Calculations on C15 NaPt2 (space group Fd-3m, no. 227) (at 2.5 GPa) with MACE-MPA-0 (machine-learned potential) yield a V/N of 17 Å³/atom. In experiments on NaPt2 (Fd-3m) at ambient pressure, the volume is 17.45 Å³/atom (diffraction).
With HSE06@PBE, we obtain for tungsten trioxide (space group Pm-3m, no. 221) a computed E_g of 2.2 eV. Measurements on WO3 (phase not stated) find a band gap of 2.8 eV (orthorhombic).
With rVV10, we obtain for fluorite-type cobalt disilicide (space group Fm-3m, no. 225) an average DOS within approximately ±0.2 eV of the Fermi level of 0.359 states/eV per atom and an avg. Fermi velocity v_F of 7.257 10⁵ m/s.
Calculations on MoIr3 (space group Pm-3m) with MS2 yield an average DOS within approximately ±0.2 eV of the Fermi level of 0.759 states/eV per atom and an avg. Fermi velocity v_F of 4.730 10⁵ m/s.
With optB88-vdW, we obtain for VTaC2 (space group R-3m) a computed E_g of 0.0 eV.
With GGA-PBEsol, we obtain for SiO2 (space group P6222) a computed lowest direct bandgap of 5.686 eV. Measurements on SiO2 (P42/mnm) find an optical gap of 8.75 eV (single crystal, 290 K, optical absorption threshold).
With GGA-PBEsol, we obtain for PbSi2C3 (space group P63mc, no. 186) (+3% biaxial strain in the (11-20) plane, other dimensions held) a mean distance to the closest neighbouring atom of 1.963 Å, a shortest center-to-vertex distance in the Si coordination polyhedron of 1.875 Å and a maximum distance from Si to its first-shell neighbors of 2.048 Å.
Calculations on FeZnPBr (space group Pm) (-0.8% biaxial strain in the (100) plane) with GGA-PBE yield a unit cell dimension a of 6.927 Å, a b lattice parameter of 3.423 Å, a cell parameter along the c axis of 7.076 Å, a density of 5.187 g/cm^3, a mean distance to the closest neighbouring atom of 2.440 Å and a shortest center-to-vertex distance in the P coordination polyhedron of 2.296 Å.
With r2SCAN+rVV10, we obtain for body-centered cubic aluminum a computed E_g of 0.0 eV. In the lab, Al (Fm-3m) shows a band gap of 0 eV (a metal, no gap).
Calculations on hafnium silicate (space group R-3m, no. 166) with GGA-PBEsol yield a V/N of 9 Å³/atom. Measurements on HfSiO4 (I41/amd) find a volume of 10.73 Å³/atom (diffraction).
Calculations on W3GaC (space group Pm-3m) with SevenNet-l3i5 (machine-learned potential) yield a V/N of 14 Å³/atom.
With PET-OMat-S (machine-learned potential), we obtain for HfZrSi3 (space group Cc, no. 9) a V/N of 17 Å³/atom.
With GGA-PBEsol, we obtain for chalcopyrite LiInTe2 (space group I-42d) (remark: without LO-TO splitting) a highest optical phonon frequency at Γ of 333 1/cm.
Calculations on Pt2Ni2GeSi3 (space group Pm, no. 6) (+1.6% biaxial strain in the (100) plane, other dimensions held) with GGA-PBE yield a mean distance to the closest neighbouring atom of 2.391 Å, a shortest center-to-vertex distance in the Ni coordination polyhedron of 2.337 Å and a maximum distance from Ni to its first-shell neighbors of 3.072 Å.
Calculations on Ti3Co3GeSi2 (space group P-62m, no. 189) with SCAN (remark: doubtful: it includes the strain energy of another functional's geometry) yield a ΔH_f of -0.7 eV/atom.
With HSE06@PBE, we obtain for SrHfO3 (space group Imma) (+1% uniaxial strain along [100]) a computed lowest direct bandgap of 5.962 eV. Measurements on SrHfO3 (Pnma) find a band gap of 6.1 eV (film, spectroscopic ellipsometry).